Computed values

Crystal	Symmetry	Case	Theory	Remark	Result	lab value
triclinic C20H14N2O8	P-1	2 GPa	r2SCAN+D3(BJ)	-	unit-cell parameter a 3.483 angstrom; unit cell dimension b 9.867 angstrom; lattice parameter c 11.80 angstrom; crystal density 1.803 g/cm3; ⟨dNN⟩ 1.140 angstrom; longest center-to-vertex distance in the O coordination polyhedron 1.247 angstrom	C20H14N2O8 (P-1): a = 10.261, b = 12.294, c = 3.775 Å (single crystal, 296 K, single-crystal diffraction, on the paper's own axes)
trigonal Cd2SeTe	P3m1	-	MACE-MPA-0 (machine-learned potential)	-	C44 10.48 GPa; νH 0.343; isotropic aggregate VP 3.143 km/s; shear sound speed (polycrystalline) 1.537 km/s; Debye temperature from elastic constants 159.4 K	-
orthorhombic MnPtCo4	Cmmm	-	PET-OMat-S (machine-learned potential)	-	E_f -0.07 eV/atom	-
americium oxybromide	-	2D form, strained +0.75% along both in-plane axes	LDA+U+SOC	-	electron affinity 4.37 eV	-
tetragonal Ca2ZrO2Se2	I4/mmm	-	mBJ	-	directionally averaged hole effective mass (harmonic mean) 0.539 m_0	-
double perovskite Ba2ZnMoO6	-	-	PBEsol	-	compression modulus 142 GPa	-
monoclinic Ni3Sn4	C2/m	-3.6% [100] uniaxial strain, lateral dimensions fixed	LDA	doubtful: the average over energy may be far from the value at the Fermi level itself, and can even change the other way	DOS near EF (about ±0.2 eV) 0.403 states/eV per atom	-
trigonal BaYO6I	P312	-	PBEsol+U	-	electron effective mass m* 0.60 m_0	-
tetragonal AgAu2InSn2	P-4m2	-	WC	without LO-TO splitting	highest optical phonon frequency at Γ 160 cm^-1	-
orthorhombic BaSr3O8	Pmm2	+1.12% [001]/[100] shear strain	evGW0@r2SCAN	-	calculated VBM–CBM gap 5.38 eV	-
La7YO12	Pm	at 3 GPa	r2SCAN	-	optical transition energy (median) 8.825 eV	-
orthorhombic Mn5Fe3	Cmmm	-	LDA	doubtful: it includes the strain energy of another functional's geometry	E_f 0.02 eV/atom	-
trigonal Ti3CoIr2Si3	P3m1	-	r2SCAN	-	mean atomic volume 16.0 Å^3/atom	-
tetragonal NiZnC4N4	P42/mcm	-	r2SCAN	-	calculated smallest valence-to-conduction band gap at the same k-point 3.546 eV	-
orthorhombic Ba2GaSn2	Cmc21	-	PET-MAD-S 1.6 (machine-learned potential)	-	compression modulus 29 GPa	-
CuAg2In2	P-3m1	-	PBEsol	-	E_f 0.03 eV/atom	-
orthorhombic Au5Co	Cmmm	AFM, alternating (010) planes	PBEsol	-	mean atomic volume 16.1 Å^3/atom	-
monoclinic Ag2ZnS2	P21/c	-	PET-OMAD-S (machine-learned potential)	without LO-TO splitting	highest optical phonon frequency at Γ 398 cm^-1	-
AgMnS2	P63/mmc	-	HSE06	-	maximum local spin moment 2.116 μ_B	-
Zr7Cr6	R-3m	-	MACE-MPA-0 (machine-learned potential)	-	compression modulus 108 GPa	-
rhombohedral HfZr2S3Se3	R3	[11-20] axis strained uniaxially by -1.5%	rev-vdW-DF2	-	mean atomic volume 23.4 Å^3/atom	-
orthorhombic bismuth indate	Pna21	(100)-plane biaxial strain: +2.25%	HSE06+BSE	-	EB of the lowest-lying direct exciton 0.463 eV; first bright exciton energy EX 3.821 eV; onset of the high-absorption region (α ≥ 10/μm) 3.716 eV; optical reflectivity at a wavelength of 589 nm 19.95 %; 589 nm refractive index 2.615	-
Tl2NbSCl5	I4mm	-	HSE06	-	crystal density 4.591 g/cm3; ⟨dNN⟩ 2.613 angstrom; unit-cell parameter a 6.949 angstrom; lattice parameter c 10.65 angstrom; average of the 6 shortest interatomic distances from the Nb site 2.396 angstrom	-
perovskite barium stannate	-	2 GPa	r2SCAN	-	compression modulus 168 GPa	BaSnO3 (Pm-3m) at ambient pressure: bulk modulus 145.87 GPa (ceramic, 298 K, 95% dense, derived from measured E and G)
monoclinic Hf4Ir3Au	Pm	-	HISS	-	DOS near EF (about ±0.2 eV) 0.434 states/eV per atom	-
tetragonal LaAg2Ga2	I4/mmm	cell parameters taken from LaAg2Si2	r2SCAN	-	DOS near EF (about ±0.2 eV) 0.562 states/eV per atom	-
triclinic C6H4S4	P-1	4 GPa	DD-r2SCANH	-	calculated VBM–CBM gap 2.75 eV	-
monoclinic Cu4AlGa2BS8	C2	-1.5% (001) biaxial strain, out-of-plane dimension fixed	PBEsol	-	calculated smallest valence-to-conduction band gap at the same k-point 1.593 eV	-
rhombohedral FeMn2TiO6	R3	-	PBEsol	-	E_f -1.96 eV/atom	-
tetragonal PrMnTiSn2	I-4m2	-	MACE-MPA-0 (machine-learned potential)	-	VRH shear modulus G 30.11 GPa; Young's modulus (Voigt–Reuss–Hill average) 78.79 GPa; C11 88.69 GPa; C12 60.18 GPa; C13 48.50 GPa; C33 127.9 GPa	-
trigonal Ga2AlAs2P	P3m1	-	PET-OMAD-S (machine-learned potential)	-	VRH shear modulus G 37.91 GPa; Young's modulus (Voigt–Reuss–Hill average) 96.13 GPa; C11 124.0 GPa; C12 48.87 GPa; C13 31.98 GPa; C33 147.4 GPa	-
orthorhombic Re3Pt5	Cmmm	-	SevenNet-0 (machine-learned potential)	-	VRH shear modulus G 43.40 GPa; Young's modulus (Voigt–Reuss–Hill average) 124.3 GPa; highest Gamma-point phonon wavenumber of the calculated cell 151.4 cm^-1; νH 0.432; isotropic aggregate VP 4.159 km/s; shear sound speed (polycrystalline) 1.434 km/s	-